Calculated properties

We ran PBE on ZrAl2 [Fd-3m] (remark: doubtful: differences from other cells or methods may come from unequal k-meshes, smearings or other settings) and found that its bulk modulus is 114 GPa.
We ran PET-OMat-S (machine-learned potential) on Mg2Cu [Fddd] (+1% uniaxial strain along [010]) and found that its E_strain is 0.432 meV per atom and its uniaxial stress σ (positive in tension) is 0.762 GPa.
We ran PBEsol on Ti2N2O [Cmc2_1, no. 36] and found that its formation energy is -1.91 eV per atom.
When calcium manganite [P6_3/mmc, no. 194] is calculated with LDA (remark: not the ground state), the theoretical bandgap is 0.00 eV. Experimentally, CaMnO3 (Pnma) has an optical gap of 1.55 eV (at room temperature, from the onset of optical conductivity).
When Pt9FeMn2 [P4/mmm, no. 123] is calculated with r²SCAN+rVV10, the theoretical bandgap is 0.00 eV.
We ran r2SCAN on Ta3CN2 [Amm2, no. 38] and found that its DOS within ~0.4 eV of EF is 0.211 states/eV per atom.
We ran PBEsol on Ag3Na3O2I2 [P-4m2, no. 115] ((001) in-plane biaxial strain of +2%) and found that its CBM effective mass is 0.23 m0.
When a sheet of Zr2TaNbS4Se4 (-0.75% biaxial strain in its plane) is calculated with rev-vdW-DF2, the theoretical bandgap is 0.00 eV.
We ran PBE+D3(BJ) on orthorhombic lead(II) oxide and found that its lattice parameter along the a axis is 5.863 Å, its b is 5.529 Å, its unit-cell parameter c is 4.793 Å, its D_calc is 9.542 g cm⁻³, its nearest-neighbor distance averaged over all atoms is 2.262 Å and its shortest Pb nearest-neighbour distance is 2.262 Å. Experimentally, PbO (Pbcm) has a = 5.893, b = 5.49, c = 4.753 Å (diffraction, on the paper's own axes) and a density of 9.71 g/cm³ (orthorhombic).
When bismuth oxyselenide [I4/mmm, no. 139] (+4.5% uniaxial deformation along [001], cell otherwise fixed) is calculated with GW (G0W0@PBE), the theoretical bandgap is 1.09 eV.
When Pb2ZrTiO6 [Amm2] is calculated with HSE06, the theoretical bandgap is 3.52 eV.
We ran PBE on HfZr3O8 [P1] and found that its maximum first-shell bond length around zirconium is 2.298 Å.
We ran HSE06 on chromium niobate [Cmmm, no. 65] (+1.5% uniaxial strain parallel to [010]) and found that its highest spin moment of any atom is 2.465 μB.
We ran PET-MAD-S 1.6+D3(BJ) (machine-learned potential) on selenium [P3_121, no. 152] (remark: doubtful: it relaxed to a cell whose proportions differ from the given one's by over 8%) and found that its C44 is 15.13 GPa. As measured, Se (P3121) has a C44 of 14.8 GPa (trigonal, single crystal, 298 K).
We ran r2SCAN on CsCl-type HfRu (remark: without LO-TO splitting) and found that its maximum zone-center phonon frequency (no LO-TO splitting) is 170 cm^-1.
When Sn2GePb [P3m1, no. 156] (-3% uniaxial strain parallel to [0001]) is calculated with PBEsol, the theoretical bandgap is 0.00 eV.
We ran PBE on Al2InN3 [Cmc2_1, no. 36] and found that its theoretical bandgap is 2.16 eV.
We ran vdW-DF-C09 on Td-tungsten ditelluride (+2% uniaxial strain parallel to [010]) and found that its DOS within ~0.4 eV of EF is 0.303 states/eV per atom.
When MnP-type NiSi [Pnma] is calculated with r2SCAN, the DOS within ~0.2 eV of EF is 0.259 states/eV per atom.
When Al3IrPt4 [P3m1, no. 156] is calculated with PBEsol, the DOS within ~0.2 eV of EF is 0.507 states/eV per atom.
When SnZrO3 [R3m] is calculated with r2SCAN, the static dielectric constant ε0 is 22.7.
We ran LDA on hexagonal potassium antimonide and found that its mean atomic volume is 39.5 A^3/atom. In the lab, it shows a volume of 42.02 Å³/atom (diffraction).
When AlInO3 [R-3c, no. 167] is calculated with MACE-MPA-0+D3(BJ) (machine-learned potential), the bulk modulus is 189 GPa.
When hcp Ag [P63/mmc] (-1.5% biaxial strain in the (11-20) plane) is calculated with rVV10, the theoretical bandgap is 0.00 eV. When unstrained Ag (phase not stated) is measured, the band gap is 0 eV (a metal, no gap).
We ran SevenNet-0+D3(BJ) (machine-learned potential) on Sb2Te3 [R-3m] and found that its mean atomic volume is 31.3 A^3/atom. In experiments on it, the volume is 31.97 Å³/atom (302 K, diffraction).
We ran LDA on ordered GaTa0.5Nb0.5O4 [I-4m2, no. 119] and found that its harmonic average of the effective mass of holes over crystal directions is 0.937 m0.
When Ge2CO6 [C222, no. 21] is calculated with PBEsol (remark: doubtful), the harmonic average of the effective mass of holes over crystal directions is 3.342 m0.
We ran SCAN on ScGaN2 [P3m1] (remark: doubtful: it includes the strain energy of another functional's geometry) and found that its formation energy is -1.17 eV per atom.
We ran MACE-MPA-0 (machine-learned potential) on YNi2Si2 [I4/mmm] (at 2 GPa) and found that its mean atomic volume is 15.0 A^3/atom. Measurements on YNi2Si2 (I4/mmm) at ambient pressure find a volume of 14.97 Å³/atom (diffraction).
We ran PBEsol on ZnN4H8Br2 [C2/m, no. 12] and found that its formation energy is -0.45 eV per atom.
We ran PBEsol on ordered Ni2Ge0.5Si0.5 [P-6m2, no. 187] (under an applied pressure of 5 GPa) and found that its mean atomic volume is 10.8 A^3/atom.
When tribarium tungstate [R-3, no. 148] ((0001) in-plane biaxial strain of +0.8%) is calculated with r2SCAN, the mean atomic volume is 18.6 A^3/atom.